First-principles data

compound; space group; system; method; atomic volume [A^3/atom]; experiment
WMgSr2O6; Fm-3m; +2.4% biaxial strain in the (001) plane; PBEsol; 12.7; -
Li12WMoN8; P-4m2; -; PET-OMat-S (machine-learned potential); 10.0; -
AlTaO4; C2/c; at 3 GPa; SevenNet-0+D3(BJ) (machine-learned potential); 9.4; AlTaO4 (C2/m) at ambient pressure: volume = 11.73 Å³/atom (diffraction)
AgY2O4; I4/mmm; at 16 GPa; PET-OMAD-S (machine-learned potential); 11.8; -